DFT results

| Compound | Symmetry | System | Method | Result | observed |
|---|---|---|---|---|---|
| CdMgO2 | R-3m, No. 166 | - | r²SCAN | phonon thermal conductivity κph in the direction where it is highest, from the Boltzmann equation with r2SCAN at 300 K 9.04 W m-1 K-1 | - |
| PbHg2SiP4 | I-4, No. 82 | - | r²SCAN | cell volume per atom 24.0 Å3/atom | - |
| CaSr4O5 | I4/m, No. 87 | (001) slab | r²SCAN | surface energy γ 0.63 J/m2 | - |
| Hg2MgSe3 | Imm2, No. 44 | - | HSE | highest principal lattice thermal conductivity at 300 K from the Peierls–Boltzmann equation with the HSE06 hybrid functional 1.58 W m-1 K-1 | - |
| Zr3Sc | Pm-3m, No. 221 | - | r2SCAN+rVV10 | ΔEf 0.06 eV atom⁻¹ | - |
| Fe2HoGe2 | I4/mmm, No. 139 | - | r²SCAN | cell volume per atom 16.5 Å3/atom | - |
| NbTaCu6Se8 | P-4m2, No. 115 | - | HSE | calculated band-gap energy 2.25 eV | - |
| Y2BaSi3O10 | P2_1/m, No. 11 | - | r²SCAN | magnetization M 0.00 Bohr magnetons per atom | - |
| Mn2CaO4 | P2_1/c, No. 14 | - | r2SCAN+U | cell volume per atom 12.4 Å3/atom | Mn2CaO4 (Pbcm): volume = 10.64 Å³/atom (2 K, diffraction) |
| Cu3Y | Cmcm, No. 63 | - | Meep, on r2SCAN | extinction ratio of the wire-grid polariser at a wavelength of 365 nm 23.2 dB; TM transmittance of the wire-grid polarizer at 365 nm 65 % | - |
| InMgAgSe3 | C222, No. 21 | - | HSE | calculated Eg^dir 1.46 eV | - |
| Fe5Mn2 | P-1, No. 2 | - | r²SCAN | magnetization M 1.84 Bohr magnetons per atom | - |